Computed values

trigonal ordered Pb2CdSe2.5Te0.5 [P-3m1, #164] by r²SCAN+SOC => atomic volume 28.0 A^3/atom
rhombohedral SrZn [R-3m, #166] by HSE06 => atomic volume 35.7 A^3/atom
rhombohedral KInO2 [R3m, #160] by PBEsol => atomic volume 14.4 A^3/atom
monoclinic RuAlO4 [P2_1/c, #14] by HSE12s (remark: doubtful) => atomic volume 9.5 A^3/atom
tetragonal RhCu8 [I4/mmm, #139] by r2SCAN => atomic volume 11.8 A^3/atom
Ta3Ag [Pm-3n] by rev-vdW-DF2 => atomic volume 17.7 A^3/atom
tetragonal MgSc2Ru [P4/mmm, #123] by PBEsol => atomic volume 19.7 A^3/atom
hexagonal ZrAl2 [P6/mmm, #191] by r2SCAN => atomic volume 17.9 A^3/atom
Y2Sc2CSn2 [I4/mmm] by LDA => atomic volume 21.6 A^3/atom
monoclinic AuGeTe4 [C2/m, #12], -2.4% biaxial strain in the (010) plane by PBEsol => atomic volume 25.4 A^3/atom
CdCo3O4 [R3m] by PET-OMat-S (machine-learned potential) (remark: not the ground state) => atomic volume 13.3 A^3/atom
rhombohedral Sn2AsS [R-3m, #166], -2.4% uniaxial strain along [11-20] by HISS => atomic volume 23.4 A^3/atom
orthorhombic Hf2PdSi2 [Immm, #71], at 1.5 GPa by HSE06 => atomic volume 16.4 A^3/atom
orthorhombic ordered Cd0.5Hg0.5S0.5Te0.5 [Pmm2, #25] by PET-MAD-S 1.6 (machine-learned potential) => atomic volume 30.2 A^3/atom
Mg6Ir2Rh [P-3m1] by LDA => atomic volume 15.8 A^3/atom
Ga5PAs2Sb2 [Imm2] by PET-OMat-S (machine-learned potential) => atomic volume 25.5 A^3/atom
monoclinic La4Pt [P2/m, #10] by PBEsol => atomic volume 33.0 A^3/atom
Zr2CO [R-3m], +1% uniaxial strain along [0001] by AM05 => atomic volume 12.4 A^3/atom
cubic Sr6ZrO8 [Fm-3m, #225] by PBEsol => atomic volume 17.1 A^3/atom
WSi [P4/nmm], +2% uniaxial strain along [100] by HSE06 => atomic volume 14.0 A^3/atom
tetragonal NaBaSF [P4/nmm, #129] by r²SCAN+D4 => atomic volume 22.4 A^3/atom
monoclinic Mg2ScWO6 [C2/m, #12] by HSE12+SOC => atomic volume 10.9 A^3/atom
rock-salt YS by PBEsol => atomic volume 20.3 A^3/atom; vs experiment: volume 20.65 Å³/atom (diffraction)
K6O2S [P-31m] by PBEsol => atomic volume 30.0 A^3/atom
β-Sn [I4_1/amd, #141], +0.5% uniaxial strain along [001] by LDA => atomic volume 26.1 A^3/atom; vs experiment: unstrained Sn (I41/amd): volume 27.05 Å³/atom (diffraction)
rhombohedral RhAl4 [R-3m, #166] by vdW-DF2 => atomic volume 16.6 A^3/atom
tetragonal ordered PbS0.5Se0.25Te0.25 [I-4m2, #119], at 1.5 GPa by HISS => atomic volume 28.4 A^3/atom
zinc-blende CuO, -1.2% uniaxial strain along [110] by PBEsol => atomic volume 11.0 A^3/atom; vs experiment: unstrained CuO (C2/c): volume 10.11 Å³/atom (diffraction)
CuInSSe [I212121] by r²SCAN+SOC => atomic volume 22.8 A^3/atom
MgZn2S2Te [Imm2] by r2SCAN => atomic volume 23.5 A^3/atom
BaMg2Cu2 [Fmmm] by PET-OMat-S (machine-learned potential) => atomic volume 23.8 A^3/atom
monoclinic LiNa2SbSeS3 [Cm, #8] by PBEsol => atomic volume 22.7 A^3/atom